First-principles data

Task: estimate the a hydrogen-like model (on r2SCAN+rVV10's band mass) result for F_O in tetragonal HfSrO3 (remark: a hydrogen-like estimate).
Answer: deepest defect energy level above the VBM or below the CBM, whichever is closer (DFT-HSE06) 0.01 eV and dopant donor level below the CBM (HSE06) 0.01 eV

Task: estimate the r2SCAN meta-GGA result for MoNb7Li24O32 in #8.
Answer: crystal density 4.01 g/cm^3, energy relative to competing phases 9 meV/atom and crystal binding energy relative to isolated atoms 5.38 eV per atom

Q: What does r2SCAN+rVV10 give for the (110) surface of chalcopyrite ZnSiP2 in #122?
A: The VBM depth below vacuum is 5.80 eV.

Task: estimate the r2SCAN meta-GGA result for Y2Ge in #62.
Answer: crystal density 5.34 g/cm^3, energy relative to competing phases 60 meV/atom, crystal binding energy relative to isolated atoms 4.80 eV per atom and density of states at the Fermi energy 0.36 per eV per atom

Q: What does HSE06 hybrid DFT give for InPbLiO4 in #95?
A: The calculated E_gap is 2.79 eV.

Q: What does r2SCAN meta-GGA give for the (100) surface of tetragonal garnet CaGeO3?
A: The specific surface energy is 2.01 J m⁻².

Task: estimate the r2SCAN meta-GGA result for wolframite-type WMgO4 in #13.
Answer: depth of the electron polaron state below the conduction band minimum 1.25 eV, self-trapping energy E_ST for electrons 0.39 eV and self-trapping energy of a metal- or metalloid-centered electron polaron 0.39 eV

Task: estimate the r2SCAN meta-GGA result for Mg18Zn8FeO27 in C2/m (remark: the magnetic order is undecided).
Answer: largest atomic magnetic moment 3.39 μB, magnetization 0.09 T and energy of the lowest non-ferromagnetic order relative to the ferromagnetic state 0.0 meV per magnetic atom

Q: What does r2SCAN meta-GGA give for SrZn11 in I41/amd?
A: The ΔH_f is -0.21 eV per atom.

Task: estimate the r2SCAN meta-GGA result for MnNi3Ge2 in P63/mmc.
Answer: crystal density 8.41 g/cm^3, energy relative to competing phases 30 meV/atom, crystal binding energy relative to isolated atoms 4.42 eV per atom and density of states at the Fermi energy 0.56 per eV per atom

Task: estimate the r2SCAN meta-GGA result for SmPd5As in P4/mmm.
Answer: G 43 GPa and tensile modulus 117 GPa

Q: What does r2SCAN meta-GGA give for bilayer Ruddlesden–Popper Ni2La3O7 in #63?
A: The crystal elongation from the Wulff construction is 1.04, the flatness of the Wulff polyhedron is 1.191, the proportion of the equilibrium particle surface occupied by the dominant facet type is 32 %, the average surface energy γ_avg of the Wulff particle is 1.19 J m⁻², the 5 nm particle formation energy is -2.658 eV per atom and the Wadell sphericity of the Wulff polyhedron is 0.95.

Q: What does an optimally tuned hybrid (PBE-based) give for Hf3Ba4O10 in #139?
A: The optimally tuned short-range exact-exchange fraction is 25.2 % and the WF spread Ω for the orbital used to tune the hybrid is 1.55 Å².

Q: What does r2SCAN+rVV10, without spin-orbit coupling, averaged at 300 K, over all directions give for CuNd2RbS4 in #63?
A: The average effective mass of holes is 1.59 m0.

Task: estimate the HSE06 hybrid DFT result for Ca3Ir(CN)3 in P63/m.
Answer: calculated E_gap 1.43 eV

Task: estimate the RPBE result for the (100) surface of antiperovskite Co3MgC (slab: large).
Answer: RPBE ΔE_ads(*H) -0.45 eV

Task: estimate the r2SCAN meta-GGA result for Zn3Sr4Ge in #25.
Answer: G 16 GPa and tensile modulus 41 GPa

Q: What does r2SCAN meta-GGA give for TiNi2Si in #225?
A: The crystal density is 6.79 g/cm^3, the energy relative to competing phases is 111 meV/atom, the crystal binding energy relative to isolated atoms is 5.29 eV per atom and the density of states at the Fermi energy is 0.54 per eV per atom.

Task: estimate the r2SCAN+rVV10 result for Nb6NaTe8 in #147.
Answer: mean atomic volume 24.3 Å³ per atom

Q: What does r2SCAN+rVV10 give for CrS2 in #164?
A: The exfoliation energy is 31.25 meV Å⁻².

Q: What does r2SCAN meta-GGA give for ZnPrGe in #194?
A: The crystal density is 6.94 g/cm^3, the energy relative to competing phases is -86 meV/atom and the density of states at the Fermi energy is 0.35 per eV per atom.

Task: estimate the r2SCAN meta-GGA result for the (01-15) surface of Y4N3 in R-3m.
Answer: workfunction 2.68 eV

Task: estimate the r2SCAN+rVV10 result for GaNi2Gd in #51 (remark: the magnetic order is undecided).
Answer: magnetic moment 1.78 Bohr magnetons per atom

Q: What does r2SCAN meta-GGA give for ZnRhSc in #63?
A: The crystal elongation from the Wulff construction is 1.05, the flatness of the Wulff polyhedron is 1.112, the proportion of the equilibrium particle surface occupied by the dominant facet type is 30 %, the average surface energy γ_avg of the Wulff particle is 1.48 J m⁻², the 5 nm particle formation energy is -0.560 eV per atom and the Wadell sphericity of the Wulff polyhedron is 0.95.

Q: What does r2SCAN meta-GGA give for BiPdSe in P213?
A: The G is 31 GPa and the tensile modulus is 82 GPa.

Q: What does r2SCAN+rVV10 give for InEr2Se in #63?
A: The bulk elastic modulus is 78 GPa.

Q: What does BEEF-vdW, on RPBE's structures give for the (111) surface of MoTiB2 in #38 (slab: large)?
A: The energy of adsorption E_ad of chlorine at the BEEF-vdW level is -1.48 eV.

Q: What does r2SCAN meta-GGA give for interstitial Cl in SnGe7 in P-43m (remark: with the framework broken)?
A: The binding energy of a single interstitial Cl atom is -1.24 eV.

Q: What does G0W0 with spin-orbit coupling give for PbCa17Sr9O27 in #160?
A: The calculated E_gap is 4.75 eV.

Task: estimate the r2SCAN+rVV10 result for Ga2Mg2Te2S3 in #164.
Answer: calculated E_gap 1.57 eV

As measured, AlScMgO4 (rhombohedral YbFe2O4-type layered, R-3m) has a bulk modulus of 143 GPa (300 K, high-pressure synchrotron powder XRD).
Q: What does r2SCAN meta-GGA give for AlScMgO4 in #10?
A: The bulk elastic modulus is 179 GPa.

Task: estimate the r2SCAN meta-GGA result for La3Ni6Ga2 in Im-3m.
Answer: bulk elastic modulus 86 GPa